Calculated properties

- Zr8Pt2CuNi in I4/mmm: r2SCAN meta-GGA density of states within about 0.4 eV of the Fermi level 0.706 states/eV per atom, highest zone-centre vibration of the computed cell 229.4 cm⁻¹, energy of mixing from Zr4PtCu and Zr4PtNi in the P4/mmm structure 6.025 meV/atom
- LiCu2VS4 in P-42m: PET-OMat-S (machine-learned potential) volume 22 Å³ per atom
- Li4Se3S in P3m1, +5.4% shear strain between [0001] and [11-20]: DFT (PBEsol) energy relative to the unstrained cell 0.947 meV/atom, shear stress 0.247 GPa
- Ba2Cu2Cd2S5 in C2/m: HSE06 hybrid DFT calculated smallest direct gap 2.193 eV [experimental value: band gap 2.21 eV (UV-vis diffuse reflectance)]
- Hg3ZnSe2Te2 in R3m: DFT (PBEsol) lowest optical phonon at the zone centre (negative if imaginary) 17.14 cm⁻¹
- MgSnO3 in P2_1/m: SOGGA11-X calculated smallest direct gap 5.343 eV
- MnFePdGa in F-43m: MACE-MPA-0 (machine-learned potential) shear modulus (Hill average) 52.70 GPa, Young's modulus (Hill average) 140.5 GPa, elastic constant C11 171.1 GPa, elastic constant C12 124.4 GPa, elastic constant C44 90.14 GPa, Poisson's ratio (Hill average) 0.333
- Zr6NiInGa in P-6: PET-OMat-S (machine-learned potential) shear modulus (Hill average) 43.40 GPa, Young's modulus (Hill average) 113.5 GPa, highest zone-centre vibration of the computed cell 206.8 cm⁻¹, energy of mixing from Zr6NiIn2 and Zr6NiGa2 in the P-62m structure -2.091 meV/atom, Poisson's ratio (Hill average) 0.308, longitudinal speed of sound in a polycrystal 4.722 km/s